tetragonal Ta$_5$W$_4$Co [P4/mmm, no. 123]; r2SCAN+rVV10; computed E$_g$ 0.0 eV
Ba2As [Fm-3m]; HSE; computed E$_g$ 0.0 eV
tetragonal TaNb$_2$ [I4/mmm, no. 139], (001) facet, 19.7 Å slab; r2SCAN+SOC; computed E$_g$ 0.0 eV
hexagonal CaO (quicklime) [P6$_3$/mmc, no. 194], (11$\bar{2}$0) facet, 9.9 Å slab; HISS; computed E$_g$ 4.3 eV [lab value: bulk CaO (NaCl type, Fm-3m): band gap 7.0 eV (approximate value)]
cubic ReSeTe [F$\bar{4}$3m, no. 216], (001) facet, 15.3 Å slab; WC; computed E$_g$ 0.0 eV
tetragonal NaAg$_2$AsO$_4$ [I$\bar{4}$2m, no. 121], (100) facet, 12.3 Å slab; GGA-PBEsol; computed E$_g$ 0.4 eV
orthorhombic CaPdBi [Pnma, no. 62], (100) facet, 14.8 Å slab; HSE; computed E$_g$ 0.0 eV
orthorhombic MoReS$_3$Te [Pmn2$_1$, no. 31]; HSE06+D3(BJ); computed E$_g$ 0.0 eV
rhombohedral HfTi$_6$Sn$_4$ [R$\bar{3}$m, no. 166], (10$\bar{1}$1) facet, 14.3 Å slab; GGA-PBEsol; computed E$_g$ 0.0 eV
monoclinic MgMnBi$_2$S$_4$Br$_2$ [C2/m, no. 12], (100) facet, 12.5 Å slab; HISS (remark: not the ground state); computed E$_g$ 1.8 eV
CdS [Pmmn], (010) surface, 6.4 Å film; HSEsol+SOC; computed E$_g$ 2.6 eV [lab value: bulk CdS (P63mc): band gap 2.42 eV (bulk)]
InAl3N4 [R3m], (11-20) surface, 8.0 Å film; HSE; computed E$_g$ 2.4 eV
tetragonal MgHfPt$_2$As$_2$ [I$\bar{4}$2d, no. 122]; LAK; computed E$_g$ 0.0 eV
tetragonal Nb$_4$Si$_3$ [I4/mmm, no. 139]; r²SCAN; computed E$_g$ 0.0 eV
tetragonal TiRuAgAl [I$\bar{4}$m2, no. 119]; HSEsol; computed E$_g$ 0.0 eV
ZnAs2F12 [P-1], sheet, 1 layer; rVV10; computed E$_g$ 3.9 eV
Fe4Co3PtNi2 [Amm2]; r²SCAN; computed E$_g$ 0.0 eV
CuHgSI [Pna21], (010) surface, 8.3 Å film; HSE; computed E$_g$ 2.1 eV
orthorhombic Y$_3$Pd$_3$Zn$_2$Cd [Amm2, no. 38]; optPBE-vdW; computed E$_g$ 0.0 eV
K4H3F [I4/mmm], (100) surface, 13.7 Å film; HSE; computed E$_g$ 3.8 eV
monoclinic ordered In$_{0.6}$Al$_{0.4}$P [C2/m, no. 12], (010) facet, 3.7 Å slab; r²SCAN; computed E$_g$ 0.4 eV [lab value: In0.6Al0.4P (alloy, P63mc): band gap 2.23 eV (nanostructure, 300 K, photoluminescence)]
RbAuSeS2 [C2/c], (100) surface, 9.1 Å film; r²SCAN (remark: doubtful: the cells may differ in a second way, such as a distortion that only some of them made, so their differences needn't come from the stated change); computed E$_g$ 1.7 eV
monoclinic KAuCdS$_2$ [P2/c, no. 13], (010) facet, 5.3 Å slab; HISS; computed E$_g$ 3.4 eV
orthorhombic TiO$_2$ (titanium dioxide) [Pnma, no. 62]; HSEsol; computed E$_g$ 4.7 eV [lab value: TiO2 (phase not stated): band gap 3.21 eV (approximate)]
AlNbO4 [P2/c]; HSE03; computed E$_g$ 4.6 eV
tetragonal Rh$_4$NiIn$_5$ [P4/mmm, no. 123], (110) facet, 4.4 Å slab; HSE; computed E$_g$ 0.0 eV
orthorhombic In$_2$Se (indium(I) selenide) [Cmcm, no. 63], (001) facet, 9.0 Å slab; HSE; computed E$_g$ 0.0 eV
La6C2N [C2/m], (010) surface, 3.6 Å film; HSE; computed E$_g$ 0.0 eV
VMo2CrN4 [P3m1], (11-20) surface, 5.5 Å film; GGA-PBEsol; computed E$_g$ 0.0 eV
orthorhombic CsHg$_2$InSe$_4$ [I222, no. 23], (001) facet, 13.8 Å slab; HSE; computed E$_g$ 2.6 eV
trigonal Ba$_3$FeNb$_2$O$_9$ [P$\bar{3}$m1, no. 164]; PBEsol+DMFT; computed E$_g$ 1.0 eV
HfPtZn [Cmcm], (100) surface, 6.5 Å film; SG4; computed E$_g$ 0.0 eV